[PBEsol] AgInSSe2Sr (#63): volume per atom = 23.0 Å^3/atom
[RS-DDH] C3H3ClN2O3 (#11): theoretical energy band gap = 6.22 eV
[PBEsol+DMFT] ZrNi2Si2 (I4/mmm): maximum long-time d-shell magnetic moment in the paramagnetic phase = 0.060 μB, instantaneous d-shell moment (maximum over sites) = 0.966 μB, QP mass enhancement = 1.145
[HISS] Cl6MgTi (#147) (remark: doubtful: it includes the strain energy of another functional's geometry): configurational energy (R-3 ordering taken as zero) = -29.03 meV atom⁻¹
[r²SCAN] bcc Y, at 2 gigapascals: density of states within about 0.2 eV of the Fermi energy = 2.239 states/eV per atom, mean Fermi velocity ⟨v_F⟩ = 2.968 10⁵ m/s, polycrystalline shear modulus in the Voigt-Reuss-Hill approximation = 7.22 GPa, E_VRH = 20.55 GPa, stiffness matrix element C11 = 46.00 GPa, stiffness matrix element C12 = 43.99 GPa; vs experiment: Y (P63/mmc) at ambient pressure: Young's modulus = 63.5 GPa (CRC handbook value); Y (hcp, P63/mmc) at ambient pressure: shear modulus = 25.8 GPa
[r2SCAN+D3(BJ)] tetragonal urea (CH4N2O), at 6 gigapascals (remark: without LO-TO splitting): top zone-centre optical mode = 3602 cm^-1; vs experiment: CH4N2O (P-421m): highest zone-centre phonon = 3453 cm⁻¹ (film, FTIR transmission)
[rVV10] Bi2GeTe4 (#166), (10-10) biaxial strain, ε = -1%: conduction-band effective mass = 0.12 mₑ
[PBEsol] AlCaGaPd5 (#42): density of states within about 0.4 eV of the Fermi energy = 0.341 states/eV per atom
[MS-B86bl] F6GeK2Mn (#148) (remark: doubtful: it includes the strain energy of another functional's geometry): ΔE_f = -2.35 eV per atom
[TM] Ba2LaNbO6 (#225): volume per atom = 16.4 Å^3/atom; vs experiment: Ba2LaNbO6 (C2/m): volume = 15.61 Å³/atom (300 K, diffraction)
[PET-OMat-S (machine-learned potential)] NbNi2 (#227), (001) biaxial strain, ε = -0.8%: strain-induced change in total energy = 1.549 meV atom⁻¹, mean in-plane stress (negative in compression) = -2.437 GPa
[MN15-L] Ag3AlGa2S6 (P31m), P31m order with 67% unlike pairs: photon energy at which the absorption coefficient reaches 10 μm⁻¹ = 2.889 eV, reflectance at 589 nm = 25.05 %, refractive index at a wavelength of 589 nm = 3.004, absorption index k at 589 nm = 0.016, refractive index at a wavelength of 193 nm = 2.412, absorption index k at 193 nm = 1.704